Task: estimate the DFT-PBE result for N2NbZr (P-6m2, No. 187) (+4.5% axial strain along [11-20] at fixed cross-section) (remark: without LO-TO splitting).
Answer: top optical phonon 598 cm⁻¹

Q: What does PET-OMat-S (machine-learned potential) give for ordered InP0.6As0.4 (R3m, No. 160) (remark: without LO-TO splitting)?
A: The top optical phonon is 308 cm⁻¹.

Task: estimate the DFT-PBE result for cubic perovskite BaMoO3 (Pm-3m) (remark: without LO-TO splitting).
Answer: top optical phonon 512 cm⁻¹

Q: What does DFT (LDA) give for rhombohedral elemental antimony (+2% isotropic strain within the (0001) plane) (remark: without LO-TO splitting)?
A: The top optical phonon is 139 cm⁻¹.
As measured, unstrained Sb (R-3m) has a highest zone-centre phonon of 155.8 cm⁻¹ (single crystal, 7 K, femtosecond pump-probe reflectivity).